Simulation summary

With LDA, we obtain for CdZnSe2 (P3m1) (remark: doubtful: it includes the strain energy of another functional's geometry) an E<sub>f</sub> of -0.56 eV per atom. Calculations on MoW<sub>3</sub>O<sub>12</sub> (I4mm, #107) (at 12 GPa) with GGA-PBE yield a calculated lowest direct bandgap of 0.494 eV. Calculations on BaCu3O4 (Cmmm) (+1% biaxial strain in the (001) plane) with LDA yield a maximum distance from O to its first-shell neighbors of 1.947 Å and a lattice strain Δd/d<sub>0</sub> of the (001) planes of -1.206 %. With GGA-PBE, we obtain for L10 GaTi (+1.2% uniaxial strain parallel to [001]) (remark: without LO-TO splitting) a highest optical phonon frequency at Γ of 253 cm⁻¹. With LDA, we obtain for TiZrSe<sub>4</sub> (I-4m2, #119) a density of states N(E) averaged over approximately E<sub>F</sub> ± 0.2 eV of 0.291 states/eV per atom. With LDA, we obtain for Al2PAs (P-4m2) a V/N of 21.1 Å³ per atom. With PBE+D3(BJ), we obtain for In2Sb2SeTe5 (Cm) an E<sub>f</sub> of -0.21 eV per atom. Calculations on V2CSi (R-3m) (+2.25% biaxial strain in the (0001) plane, other dimensions held) with GGA-PBEsol yield an average nearest-neighbor distance ⟨d<sub>NN</sub>⟩ of 2.183 Å, a shortest Si nearest-neighbour distance of 2.681 Å and a maximum distance from Si to its first-shell neighbors of 2.936 Å. Calculations on W<sub>2</sub>GeSiO<sub>8</sub> (Cmm2, #35) with r²SCAN (remark: doubtful: it includes the strain energy of another functional's geometry) yield an E<sub>f</sub> of -2.04 eV per atom. Calculations on RuSrO<sub>3</sub> (Cmcm, #63) with r²SCAN yield a density of states N(E) averaged over approximately E<sub>F</sub> ± 0.2 eV of 0.590 states/eV per atom and a ΔE (vs. I4/mcm phase) of 87.76 meV/atom. Calculations on NbGaC<sub>2</sub> (P6<sub>3</sub>mc, #186) with GGA-PBEsol (remark: without LO-TO splitting) yield a highest optical phonon frequency at Γ of 814 cm⁻¹. With PET-MAD-S 1.6 (machine-learned potential), we obtain for Al<sub>6</sub>Ni<sub>3</sub>Rh<sub>2</sub>Pt (Pmm2, #25) (under biaxial strain of +1.5% in the (100) plane) a strain-induced change in total energy of 2.951 meV/atom and a mean in-plane stress σ<sub>∥</sub> (positive = tensile) of 2.597 GPa. Calculations on CoCu<sub>2</sub>SiTe<sub>4</sub> (I-42m, #121) with GGA-PBE (remark: not the ground state) yield a V/N of 26.3 Å³ per atom. With r²SCAN, we obtain for Ge<sub>3</sub>N<sub>4</sub> (P31c, #159) (under biaxial strain of -1% in the (10-10) plane) an effective mass of electrons of 0.26 m_0. With GGA-PBE, we obtain for CuAuO (Cmme, #67) a frequency of the lowest Γ-point optical mode (negative values denote imaginary frequencies) of 55.31 cm⁻¹. Calculations on Ni<sub>2</sub>FeMn (Pmmm, #47) ((001) biaxial strain, ε<sub>∥</sub> = -3.6%, ε<sub>⊥</sub> = 0) with GGA-PBEsol yield a total magnetic moment per atom of 0.00 Bohr magnetons per atom. Calculations on PtIr (Cmmm, #65) with revTPSS yield a V/N of 14.8 Å³ per atom. With GGA-PBE, we obtain for ReMoP<sub>2</sub>Cl<sub>2</sub> (Cm, #8) (under biaxial strain of -4.5% in the (100) plane) a density of states N(E) averaged over approximately E<sub>F</sub> ± 0.2 eV of 0.483 states/eV per atom. With MACE-MPA-0 (machine-learned potential), we obtain for Bi₂FeAlO₆ (R3, No. 146) (remark: not the ground state; without LO-TO splitting) a highest optical phonon frequency at Γ of 616 cm⁻¹. In experiments on unstrained AlN (P63mc), the volume is 10.43 Å³/atom (diffraction). Calculations on AlN (P6<sub>3</sub>/mmc, #194) (-0.75% uniaxial strain parallel to [11-20]) with GGA-PBEsol yield a V/N of 8.4 Å³ per atom. With LDA (VWN), we obtain for AlGa<sub>2</sub>As<sub>3</sub> (P3m1, #156) (under biaxial strain of -2.25% in the (0001) plane) an effective mass of electrons of 0.05 m_0. Calculations on ReMo<sub>2</sub>WS<sub>8</sub> (P-6m2, #187) with PBE+D3(BJ) yield a length of lattice vector a of 3.147 Å, a c-axis lattice parameter of 24.02 Å, a mass density of 6.596 g/cm³ and an average nearest-neighbor distance ⟨d<sub>NN</sub>⟩ of 2.401 Å. With PET-OMat-S (machine-learned potential), we obtain for Cu<sub>5</sub>S<sub>2</sub>Se<sub>2</sub>Te (R3m, #160) a V/N of 20.2 Å³ per atom. With LDA, we obtain for a 2D sheet of HfSTe (+0.5% in-plane biaxial strain) a strain-induced change in total energy of 0.060 meV/atom and an average in-plane stress (tensile positive) of 0.330 N/m. With PBE0@PBE, we obtain for Li2ZrF6 (P-31m) a calculated E<sub>g</sub> of 10.34 eV. Experiment gives TaC (Fm-3m) a formation enthalpy of -144.63 kJ/mol (298 K). Calculations on WC-type TaC with GGA-PBE (remark: doubtful: it includes the strain energy of another functional's geometry) yield an E<sub>f</sub> of -0.24 eV per atom. With RPBE, we obtain for MnSbO<sub>3</sub> (R3m, #160) (under biaxial strain of -2% in the (0001) plane) (remark: doubtful) a density of states N(E) averaged over approximately E<sub>F</sub> ± 0.2 eV of 0.133 states/eV per atom and a spin polarization near E<sub>F</sub> of 100 %. Calculations on Sn<sub>3</sub>SiO<sub>8</sub> (Pmm2, #25) with MACE-MPA-0 (machine-learned potential) yield an E<sub>f</sub> of -1.96 eV per atom. With GGA-PBEsol, we obtain for CuNi<sub>2</sub>Co<sub>2</sub> (R3m, #160) ((0001) biaxial strain, ε<sub>∥</sub> = +1.5%, ε<sub>⊥</sub> = 0) a density of states N(E) averaged over approximately E<sub>F</sub> ± 0.2 eV of 1.084 states/eV per atom, a spin polarization near E<sub>F</sub> of -69.17 % and a largest single-site spin moment (m<sub>max</sub>) of 1.608 μ_B. Calculations on GeSiO<sub>4</sub> (Cmmm, #65) (under biaxial strain of -1% in the (100) plane) with PET-OMAD-S (machine-learned potential) yield a strain-induced change in total energy of 3.686 meV/atom and a mean in-plane stress σ<sub>∥</sub> (positive = tensile) of -7.044 GPa. Calculations on Ni<sub>3</sub>CoSi<sub>8</sub> (Cmmm, #65) (+4.5% uniaxial strain parallel to [010]) with GGA-PBE yield a density of states N(E) averaged over approximately E<sub>F</sub> ± 0.4 eV of 0.214 states/eV per atom. With revPBE, we obtain for VWO<sub>4</sub> (Cmmm, #65) a density of states N(E) averaged over approximately E<sub>F</sub> ± 0.2 eV of 0.423 states/eV per atom, a spin polarization near E<sub>F</sub> of 75.99 % and a largest single-site spin moment (m<sub>max</sub>) of 1.752 μ_B.